First-principles data

Ni₈Cr₂O₁₁ in P1̄, no. 2, (100) face; r2SCAN+U; E_surf: 1.81 J/m^2
L10 iron palladium, (101) face; RPBE; energy of carbon adsorption with the revised Perdew–Burke–Ernzerhof (RPBE) functional: 2.61 eV; energy of oxygen adsorption with the revised Perdew–Burke–Ernzerhof (RPBE) functional: 0.10 eV; carbon adsorption energy minus oxygen adsorption energy calculated with the RPBE functional: 2.52 eV
BeMoO4 in I-4; r2SCAN+rVV10; V/N: 16.9 A^3/atom
ScZr₅N₈ in C2/m, no. 12; r²SCAN; heat of formation: -1.68 eV atom⁻¹
V₃W in Fm3̄m, no. 225; r²SCAN; modulus of rigidity: 57 GPa; tensile modulus: 156 GPa
Sr₂Gd₅Sb₃Te₄ in I4/mmm, no. 139; r²SCAN; V/N: 32.3 A^3/atom
Ba₃ThS₇ in Imm2, no. 44; r2SCAN+rVV10; magnetic moment: 0.00 μB per atom
PtIn in P6/mmm, (10-10) surface; r²SCAN; E_surf: 1.27 J/m^2
La₂Pd in C2/m, no. 12; BEEF-vdW; magnetic moment: 0.00 μB per atom
TlRhO₂(OH)₂ in Pc, no. 7; r2SCAN+rVV10; magnetic moment: 0.00 μB per atom
cesium hexafluorotantalate (CsTaF₆) in R3̄m, no. 166; r²SCAN; density ρ: 4.62 g/cm^3; energy relative to competing phases: 29 meV atom⁻¹; energy of cohesion: 5.25 eV atom⁻¹
ZnNiIn₄Al₄F₃₀ in P1̄, no. 2; r2SCAN+rVV10; heat of formation: -3.11 eV atom⁻¹
U₂CN₂ in P3̄m1, no. 164, dilute Cu solute; r²SCAN; dissolution energy of copper: 1.69 eV; solution energy of Cu at the solubility limit: 1.69 eV; Cu impurity relaxation volume Ω_rel: 13.3 Å3; excess of the dissolution enthalpy at saturation over its element-referenced value: 0.00 eV
Mg2InVN4 in I-42m, (102) surface; r2SCAN+rVV10; E_surf: 2.10 J/m^2
Ta2HgC in P63/mmc, interstitial H; r2SCAN+rVV10; binding energy for single-H insertion: -0.27 eV; partial atomic volume of a single added H atom: 3.5 Å3; net spin moment change of the simulation cell after inserting one hydrogen atom: 0.00 μ_B
aluminum fluoride (AlF₃) in Cmcm, no. 63; r²SCAN; bulk modulus: 50 GPa [measured: AlF3 (R-3c): bulk modulus = 53.06 GPa (powder, 295 K, diamond-anvil X-ray diffraction)]